crystal	symmetry	case	functional	remark	result	measured
H₃Np	No. 164	(0001) in-plane biaxial strain of +2.4%	MACE-MPA-0 (machine-learned potential)	doubtful	energy relative to the unstrained cell 7.917 meV/atom; mean in-plane stress, positive in tension 5.105 GPa	-
F₆Li₂Te	No. 163	-	SevenNet-0 (machine-learned potential)	-	volume 13 Å³ per atom	-
Ag3Ge	Pmmn	-	r2SCAN	-	density 9.474 g/cm³; mean distance to the nearest neighbour 2.856 Å; lattice constant a 4.714 Å; lattice constant b 5.892 Å; lattice constant c 5.001 Å; mean distance from the Ag site to its 12 nearest neighbours 2.908 Å	-
Ru₃V	No. 194	-	HSE06	-	calculated band gap 0.0 eV	-
Na2CoNiO4	C2/m	-	PBEsol	-	density of states within about 0.2 eV of the Fermi level 0.356 states/eV per atom; spin polarisation near the Fermi level 98.81 %; largest spin moment on one atom 0.813 μB	-
CrN₄V₂W	No. 187	uniaxial strain ε = -1.5% along [0001]	PET-OMat-S (machine-learned potential)	-	volume 9 Å³ per atom	-
Co3PdNi4	C2/m	-2% biaxial strain in the (100) plane	r2SCAN	-	net magnetic moment 1.1 μB per atom	-
BIn₂Pd₆	No. 225	-	HSE03	-	density of states within about 0.2 eV of the Fermi level 0.319 states/eV per atom	-
W3MoCu2Ga10	P4/mmm	-	PET-OMat-S (machine-learned potential)	-	shear modulus (Hill average) 80.37 GPa; Young's modulus (Hill average) 202.7 GPa; elastic constant C11 309.0 GPa; elastic constant C12 62.10 GPa; elastic constant C13 69.70 GPa; elastic constant C33 256.3 GPa	-
NaHSe	P4mm	-	r²SCAN+D3(BJ)	-	volume 24 Å³ per atom	-
AlCoPtTi	No. 93	-	PBEsol+DMFT	-	largest lasting moment of a d shell in the paramagnet 0.480 μB; largest instantaneous moment of a d shell 1.598 μB; mass enhancement of the quasiparticles 1.525	-
F₆Hg₂Mg	No. 162	-	mTASK	-	mean electron effective mass 0.62 electron masses	-
spinel GeNi₂O₄	-	-	HSE06	-	Poisson's ratio (Hill average) 0.305; longitudinal speed of sound in a polycrystal 7.386 km/s; transverse speed of sound in a polycrystal 3.909 km/s; elastic Debye temperature 604.8 K	longitudinal speed of sound = 7.14 km/s (spinel, polycrystal), transverse speed of sound = 3.93 km/s (spinel, polycrystal)
HfNTi₂	No. 65	-	r2SCAN	-	volume 15 Å³ per atom	-
Bi₃Cd₄Cs	No. 123	-	r2SCAN	-	density of states within about 0.2 eV of the Fermi level 0.107 states/eV per atom	-
Sn3S	Pmm2	+2% biaxial strain in the (001) plane	PET-OMAD-S (machine-learned potential)	-	energy relative to the unstrained cell 5.993 meV/atom; mean in-plane stress, positive in tension 1.836 GPa	-
SnZn7S7Se	P3m1	-	r2SCAN	-	onset of strong absorption (10 per μm) 2.824 eV; reflectance at 589 nm 22.72 %; refractive index at 589 nm 2.813; extinction coefficient at 589 nm 0.144; refractive index at 193 nm 2.599; extinction coefficient at 193 nm 2.006	-
BiCl₃	No. 59	-	mBJ	-	onset of strong absorption (10 per μm) 4.544 eV; reflectance at 589 nm 12.04 %; refractive index at 589 nm 2.063; extinction coefficient at 589 nm 0.000; refractive index at 193 nm 1.414; extinction coefficient at 193 nm 1.798	-
AuTa₆V₂	No. 71	-	HSE06	-	calculated band gap 0.0 eV	-
Ba₃In₂O₆	No. 139	-	LDA	doubtful: it includes the strain energy of another functional's geometry	formation energy -2.6 eV per atom	-
InMn₂PPd₄	No. 166	-	MACE-MPA-0 (machine-learned potential)	-	elastic constant C44 7.01 GPa; Poisson's ratio (Hill average) 0.443; longitudinal speed of sound in a polycrystal 4.122 km/s; transverse speed of sound in a polycrystal 1.316 km/s; elastic Debye temperature 178.6 K	-
AlAs₆BGa₄	No. 156	(11-20) in-plane biaxial strain of -2%	SevenNet-0 (machine-learned potential)	-	energy relative to the unstrained cell 6.406 meV/atom; mean in-plane stress, positive in tension -2.402 GPa	-
delafossite CoO₂Pd	No. 166	-	r2SCAN	-	lattice constant a 2.829 Å; lattice constant c 17.77 Å; density 7.981 g/cm³; mean distance to the nearest neighbour 1.922 Å; shortest distance from Co to its first shell of neighbours 1.896 Å; longest distance from Co to its first shell of neighbours 1.896 Å	a = 2.83, c = 17.73 Å (3R delafossite, 300 K)
Br₄Cl₂IrRb₂	No. 139	-	MS-PBEl	-	density of states within about 0.2 eV of the Fermi level 0.698 states/eV per atom; spin polarisation near the Fermi level -82.99 %; largest spin moment on one atom 0.621 μB	-
CaInSb	No. 194	at p = 2 GPa	PBEsol	-	calculated band gap 0.0 eV	-
AgLiN₂Sn	No. 115	-	LDA	-	bulk modulus 106 GPa	-
In3GaAl2As6	Cm	-1.2% biaxial strain in the (001) plane	r2SCAN	-	volume 25 Å³ per atom	-
Ba₃Fe₂Se₉Sr	No. 156	-	r2SCAN	not the ground state	net magnetic moment 0.0 μB per atom	-
87R-CSi	No. 160	(11-20) in-plane biaxial strain of +2.4%	HSE06	-	volume 11 Å³ per atom	unstrained CSi (R3m): volume = 10.35 Å³/atom (diffraction)
As₂SbSc₄Se	No. 10	(001) in-plane biaxial strain of +2.4%	PET-OMat-S (machine-learned potential)	-	volume 22 Å³ per atom	-
AuInNi₂	No. 123	-	PBEsol+DMFT	-	largest lasting moment of a d shell in the paramagnet 0.090 μB; largest instantaneous moment of a d shell 0.977 μB; mass enhancement of the quasiparticles 1.482	-
PtS₂Se₂V	No. 6	-	rev-vdW-DF2	-	density 6.681 g/cm³; mean distance to the nearest neighbour 2.400 Å; lattice constant a 5.695 Å; lattice constant b 3.514 Å; lattice constant c 5.813 Å; β of the conventional cell 90.06 °	-